Simulation summary

[r2SCAN] VW₄Ge₃ (I4/mcm): unit-cell parameter a = 9.825 angstrom, lattice constant c = 4.891 angstrom, density ρ = 14.13 g/cm³, mean nearest-neighbour (NN) spacing = 2.549 angstrom, shortest V nearest-neighbour distance = 2.445 angstrom, maximum first-shell bond length around vanadium = 2.572 angstrom
[r2SCAN] NiPtTe₁₀ (C2/m), -2% (001) biaxial strain: unit-cell parameter a = 10.20 angstrom, b-axis lattice constant = 7.977 angstrom, lattice constant c = 9.793 angstrom, density ρ = 7.373 g/cm³, mean nearest-neighbour (NN) spacing = 2.706 angstrom, shortest Ni nearest-neighbour distance = 2.613 angstrom
[r2SCAN] Mg₃Y₃RhCuZn (P6̄2c): unit-cell parameter a = 7.483 angstrom, lattice constant c = 7.936 angstrom, density ρ = 4.931 g/cm³, mean nearest-neighbour (NN) spacing = 2.837 angstrom, shortest Y nearest-neighbour distance = 3.000 angstrom, maximum first-shell bond length around yttrium = 3.385 angstrom
[PBEsol] Sr₂B₂O₅ (Immm): unit-cell parameter a = 3.756 angstrom, b-axis lattice constant = 5.564 angstrom, lattice constant c = 13.45 angstrom, density ρ = 3.271 g/cm³, mean nearest-neighbour (NN) spacing = 1.625 angstrom
[HSE06] Mg₂ZrPbO₆ (R3), +3% (0001) biaxial strain: unit-cell parameter a = 5.482 angstrom, lattice constant c = 13.99 angstrom, density ρ = 6.062 g/cm³, mean nearest-neighbour (NN) spacing = 2.086 angstrom, shortest Mg nearest-neighbour distance = 2.096 angstrom, maximum first-shell bond length around magnesium = 2.225 angstrom
[PBEsol] UAu₂Sn (R3̄m): unit-cell parameter a = 4.915 angstrom, lattice constant c = 12.00 angstrom, density ρ = 14.89 g/cm³, mean nearest-neighbour (NN) spacing = 2.992 angstrom, shortest Au nearest-neighbour distance = 2.988 angstrom, maximum first-shell bond length around gold = 3.013 angstrom
[r2SCAN] tetragonal SrZrO₃, P = 6 GPa: unit-cell parameter a = 5.698 angstrom, lattice constant c = 8.299 angstrom, density ρ = 5.592 g/cm³, mean nearest-neighbour (NN) spacing = 2.174 angstrom, shortest Zr nearest-neighbour distance = 2.074 angstrom, maximum first-shell bond length around zirconium = 2.075 angstrom; vs experiment: SrZrO3 (tetragonal perovskite, I4/mcm) at ambient pressure: density = 5.3 g/cm³ (1173 K, theoretical density); SrZrO3 (tetragonal, I4/mcm) at ambient pressure: a = 5.85, c = 8.295 Å (high-temperature form, above 900 C)
[r2SCAN] Y4PSe2S (P2/m): unit-cell parameter a = 6.912 angstrom, b-axis lattice constant = 3.999 angstrom, lattice constant c = 7.044 angstrom, density ρ = 5.204 g/cm³, mean nearest-neighbour (NN) spacing = 2.790 angstrom, angle between the a and c axes of the conventional cell = 109.1 °
[PBEsol] SnPbSeTe (I-4m2): unit-cell parameter a = 6.221 angstrom, lattice constant c = 12.38 angstrom, density ρ = 7.380 g/cm³, mean nearest-neighbour (NN) spacing = 3.017 angstrom
[r2SCAN] Nb₂Co₂In (P4/mbm): unit-cell parameter a = 7.026 angstrom, lattice constant c = 3.071 angstrom, density ρ = 9.169 g/cm³, mean nearest-neighbour (NN) spacing = 2.579 angstrom
[PBEsol] Co₃Pd₄Ni (Pmm2), [010] axis strained uniaxially by +1%: unit-cell parameter a = 2.645 angstrom, b-axis lattice constant = 4.273 angstrom, lattice constant c = 9.029 angstrom, density ρ = 10.76 g/cm³, mean nearest-neighbour (NN) spacing = 2.560 angstrom, shortest Pd nearest-neighbour distance = 2.552 angstrom
[r2SCAN] Cr₃B₄ (Immm): unit-cell parameter a = 2.901 angstrom, b-axis lattice constant = 2.927 angstrom, lattice constant c = 12.98 angstrom, density ρ = 6.003 g/cm³, mean nearest-neighbour (NN) spacing = 1.919 angstrom, shortest B nearest-neighbour distance = 1.724 angstrom; vs experiment: a = 2.949, b = 2.992 Å (powder, X-ray diffraction, on the paper's own axes), density = 5.763 g/cm³ (X-ray density)
[PBEsol] SrVO₃ (P2₁/m): unit-cell parameter a = 5.811 angstrom, b-axis lattice constant = 3.961 angstrom, lattice constant c = 6.921 angstrom, density ρ = 4.162 g/cm³, mean nearest-neighbour (NN) spacing = 1.913 angstrom, angle between the a and c axes of the conventional cell = 110.8 °
[PBEsol] CaFeSb₂ (P4/nmm), P = 3 GPa: unit-cell parameter a = 4.221 angstrom, lattice constant c = 9.658 angstrom, density ρ = 6.550 g/cm³, mean nearest-neighbour (NN) spacing = 2.790 angstrom, shortest Ca nearest-neighbour distance = 3.159 angstrom, maximum first-shell bond length around calcium = 3.227 angstrom
[r2SCAN+rVV10] GePbC₂ (P3m1), P = 1 GPa: unit-cell parameter a = 3.278 angstrom, lattice constant c = 25.90 angstrom, density ρ = 8.375 g/cm³, mean nearest-neighbour (NN) spacing = 2.000 angstrom, shortest C nearest-neighbour distance = 1.523 angstrom, maximum first-shell bond length around carbon = 2.293 angstrom
[r2SCAN+D3(BJ)] W₃ZrS₇Te (P3m1), P = 4 GPa: unit-cell parameter a = 3.264 angstrom, lattice constant c = 24.05 angstrom, density ρ = 7.446 g/cm³, mean nearest-neighbour (NN) spacing = 2.459 angstrom, shortest Zr nearest-neighbour distance = 2.494 angstrom, maximum first-shell bond length around zirconium = 2.499 angstrom
[r2SCAN] ScRhGe (P6̄2m), [112̄0] axis strained uniaxially by +1.6%: unit-cell parameter a = 6.675 angstrom, lattice constant c = 3.815 angstrom, density ρ = 7.394 g/cm³, mean nearest-neighbour (NN) spacing = 2.612 angstrom, shortest Rh nearest-neighbour distance = 2.511 angstrom, maximum first-shell bond length around rhodium = 3.123 angstrom; vs experiment: unstrained ScRhGe (P-62m): a = 6.672, c = 3.794 Å
[r2SCAN] CdGe₂O₅ (P1̄): unit-cell parameter a = 5.360 angstrom, b-axis lattice constant = 5.550 angstrom, lattice constant c = 6.933 angstrom, density ρ = 6.199 g/cm³, mean nearest-neighbour (NN) spacing = 1.837 angstrom
[HSE06] Ruddlesden-Popper Ba₄Zr₃S₁₀ (I4/mmm), [110] axis strained uniaxially by -3%: unit-cell parameter a = 4.969 angstrom, lattice constant c = 35.78 angstrom, density ρ = 4.303 g/cm³, mean nearest-neighbour (NN) spacing = 2.678 angstrom, shortest S nearest-neighbour distance = 2.484 angstrom, maximum first-shell bond length around sulfur = 2.601 angstrom
[HSE06] ordered Cd₀.₂Zn₀.₈O (I4/mmm), -2% (001) biaxial strain: unit-cell parameter a = 3.062 angstrom, lattice constant c = 22.31 angstrom, density ρ = 7.208 g/cm³, mean nearest-neighbour (NN) spacing = 2.124 angstrom, shortest Zn nearest-neighbour distance = 2.108 angstrom, maximum first-shell bond length around zinc = 2.394 angstrom
[r2SCAN] Sn₂SiGe₃Se₁₂ (P1): unit-cell parameter a = 6.239 angstrom, b-axis lattice constant = 9.606 angstrom, lattice constant c = 9.618 angstrom, density ρ = 4.567 g/cm³, mean nearest-neighbour (NN) spacing = 2.361 angstrom
[HSE06] CuNb13O33 (C2/m), +1.5% biaxial strain in the (100) plane: unit-cell parameter a = 22.27 angstrom, b-axis lattice constant = 3.853 angstrom, lattice constant c = 15.67 angstrom, density ρ = 4.444 g/cm³, mean nearest-neighbour (NN) spacing = 1.856 angstrom, shortest Cu nearest-neighbour distance = 1.815 angstrom; vs experiment: CuNb13O33 (C2/m): a = 22.485, b = 3.818, c = 15.378 Å (single crystal, 294 K, single-crystal diffraction, on the paper's own axes)
[r2SCAN] NaC9H7O7 (P-1), -1% uniaxial strain along [001]: unit-cell parameter a = 7.114 angstrom, lattice constant c = 10.46 angstrom, density ρ = 1.735 g/cm³, mean nearest-neighbour (NN) spacing = 1.194 angstrom, shortest O nearest-neighbour distance = 0.972 angstrom; vs experiment: NaC9H7O7 (P-1): a = 7.053, b = 7.124, c = 10.566 Å (single crystal, 296 K, single-crystal X-ray diffraction, on the paper's own axes)
[PBEsol] TlCrF₆ (R3̄), +0.75% (0001) biaxial strain: unit-cell parameter a = 5.153 angstrom, lattice constant c = 14.14 angstrom, density ρ = 5.676 g/cm³, mean nearest-neighbour (NN) spacing = 1.933 angstrom, shortest F nearest-neighbour distance = 1.895 angstrom, maximum first-shell bond length around fluorine = 1.895 angstrom